First-principles data

## Cd3HgTe4 [R3m]
Stillinger-Weber (force field) results
volume per atom: 33.9 Å³/atom

## IrO2 [Pa-3], -1.5% biaxial strain in the (001) plane
r2SCAN results
volume per atom: 9.7 Å³/atom
observed: unstrained IrO2 (P42/mnm): volume 10.68 Å³/atom (diffraction)

## LiCo2SbSe4 [I-42m], under biaxial strain of -0.5% in the (001) plane
PET-OMAD-S (machine-learned potential) results
volume per atom: 21.7 Å³/atom

## BaSnO3 [R-3]
rigid-ion Morse (force field) results
compression modulus: 100 GPa
observed: BaSnO3 (cubic, Pm-3m): bulk modulus 145.87 GPa (ceramic, 298 K, about 95% dense, derived from measured E and G)

## rhombohedral BiAlO3 [R3c]
AM05 results
volume per atom: 11.0 Å³/atom

## CH3F2NOS [P-1], under biaxial strain of -1% in the (100) plane
HSE06+D3 results
d_max from N to its first coordination shell: 1.455 angstrom
(100) out-of-plane strain: 1.015 %

## C3H5NTe2 [P-1]
rVV10 results
shear modulus (VRH average): 4.62 GPa
VRH Young's modulus: 12.23 GPa
Voigt-Reuss-Hill Poisson ratio ν_VRH: 0.324

## SrAg2S2 [I41/amd], +0.75% uniaxial strain parallel to [100]
HSE06 results
calculated minimum direct energy gap: 3.109 eV
hole effective mass (harmonic mean over directions): 0.534 m_0
strain energy per atom: 0.163 meV/atom
longitudinal stress in uniaxial tension (+) or compression (−): 0.361 GPa

## FeNi3Pt4 [I4/mmm]
EAM (force field) results
volume per atom: 12.7 Å³/atom

## Sc2CoRh3Sn2 [Fmmm], +3% uniaxial strain parallel to [100]
r2SCAN results
volume per atom: 16.2 Å³/atom

## ScHf3Co8 [R3m]
LAK results
remark: doubtful: it includes the strain energy of another functional's geometry
ΔEf: 0.07 eV per atom

## Mn2Fe3Ni2 [I4mm], -1% biaxial strain in the (110) plane
r2SCAN results
remark: doubtful
magnetic moment per atom: 1.28 Bohr magnetons per atom